First-principles data

A free-standing 2D crystal of rhombohedral ordered In0.5Ga0.5S0.5Se0.5 (R3m) (2 layers) was studied in PBE+D3(BJ) (remark: doubtful), where its E_vac − E_VBM equals 6.2 eV.

the monoclinic indium orthoniobate(001) surface (10.3 Å film) was studied in DFT (r2SCAN), where its E_vac − E_VBM equals 7.0 eV.

Within HSE06@PBE, the cristobalite-like germanium(IV) selenide(110) surface (I-42d) (12.2 Å film) is found to have an E_vac − E_VBM of 6.7 eV.

Within PBE0@PBE, the monoclinic ordered Ga0.5Al0.5N(010) surface (Cm) (7.9 Å film) is found to have an E_vac − E_VBM of 7.0 eV.

The (10-10) surface of InGa2P3 (P63mc) (10.2 Å film) was studied in HSE06@PBE, where its E_vac − E_VBM equals 5.5 eV.

Within PBE+D3, the tetragonal silicon(IV) oxide(100) surface (I4_1/amd) (5.3 Å film) is found to have an E_vac − E_VBM of 6.8 eV. As measured, SiO2 (amorphous) has an ionisation energy of 9.4 eV.

A sheet of Hf2SSe2Te (Pm) (2 layers) was studied in DFT (LDA), where its E_vac − E_VBM equals 5.2 eV.

Within PW91, the trigonal Sn3SeTe2(10-10) surface (P-3m1) (15.1 Å film) is found to have an E_vac − E_VBM of 4.2 eV.

the cubic CsKSnCl6(110) surface (F-43m) (7.4 Å film) was studied in DFT-PBE, where its E_vac − E_VBM equals 7.2 eV.

the B1 rubidium bromide(110) surface (9.9 Å film) was studied in DFT-PBE, where its E_vac − E_VBM equals 5.5 eV.

A sheet of CdCl2 was studied in DFT-PBEsol, where its E_vac − E_VBM equals 7.9 eV.

the cubic zinc telluride(110) surface (F-43m) (10.9 Å film) was studied in PBE0@PBE, where its E_vac − E_VBM equals 6.1 eV. As measured, it has an ionisation energy of 5.76 eV ((110) face).

A free-standing 2D crystal of gallium monotelluride was studied in hybrid DFT (HSE06), where its E_vac − E_VBM equals 5.7 eV.

the rhombohedral ordered Sn0.5Ge0.5Se0.5Te0.5(11-20) surface (R3m) (4.2 Å film) was studied in r2SCAN+rVV10, where its E_vac − E_VBM equals 4.8 eV.

Within DFT-PBEsol, a sheet of Pb4S3O is found to have an E_vac − E_VBM of 4.0 eV.

The (110) surface of CuScSe2 (I-42d) (8.0 Å film) was studied in DFT-PBEsol, where its E_vac − E_VBM equals 5.9 eV.

Within BLYP, a slab model of the (11-20) surface of yttrium monoaluminate (about 8 Å thick (on the ordered crystal's own axes), with Se for the outermost O) is found to have an E_vac − E_VBM of 6.7 eV.

A free-standing 2D crystal of rhombohedral Sc2SeTe2 (R-3m) (2 layers) was studied in optB88-vdW, where its E_vac − E_VBM equals 5.2 eV.

The (110) surface of B2 KCl (Pm-3m) (8.1 Å film) was studied in DFT-PBEsol, where its E_vac − E_VBM equals 5.5 eV. Experimentally, KCl (Fm-3m) has an ionisation energy of 8.72 eV (photoelectric threshold).

Within DFT (LDA), the (100) surface of rutile-type ZrO2 (P42/mnm) (12.3 Å film) is found to have an E_vac − E_VBM of 7.8 eV.

Within HSE06@PBE, a free-standing 2D crystal of monoclinic sodium hexachloroniobate(V) (P2_1/c) (2 layers) is found to have an E_vac − E_VBM of 8.6 eV.

The (11-20) surface of ZnGeN2 (R3m) (8.0 Å film) was studied in DFT-PBEsol, where its E_vac − E_VBM equals 5.5 eV.

The (10-10) surface of LuF3 (P-3m1) (13.4 Å film) was studied in DFT-PBE, where its E_vac − E_VBM equals 9.0 eV.

The (100) surface of HfGeO4 (I-4m2) (5.8 Å film) was studied in HSE06@PBE, where its E_vac − E_VBM equals 7.7 eV.

Within DFT-PBEsol, a slab model of the (001) surface of zirconium(IV) silicate (about 13 Å thick, with Se for the outermost O) is found to have an E_vac − E_VBM of 4.8 eV.

the rhombohedral CsLaNF(11-20) surface (R3m) (7.7 Å film) was studied in PBE0@PBE, where its E_vac − E_VBM equals 3.0 eV.

Within PBE+D3(BJ), a free-standing 2D crystal of orthorhombic ordered Sb2Se1.5Te1.5 (Pmn2_1) (2 layers) is found to have an E_vac − E_VBM of 4.5 eV.

The (11-20) surface of SrMg2N2 (P-3m1) (3.6 Å film) was studied in PBE0@PBE, where its E_vac − E_VBM equals 4.2 eV.

the orthorhombic In2AlAs3(010) surface (Imm2) (6.3 Å film) was studied in DFT (LDA), where its E_vac − E_VBM equals 5.2 eV.

Within PBEsol+D3, the (001) surface of alpha-Sn (Fd-3m) (4.9 Å film, hydrogen-capped) is found to have an E_vac − E_VBM of 5.4 eV.

Within revPBE+D3(BJ), a free-standing 2D crystal of tetragonal PbSnO2 (P4/nmm) (5 layers) (remark: doubtful) is found to have an E_vac − E_VBM of 3.1 eV.

A free-standing 2D crystal of rhombohedral B2CSe (R3m) (4 layers) was studied in r2SCAN+rVV10 (remark: doubtful), where its E_vac − E_VBM equals 3.5 eV.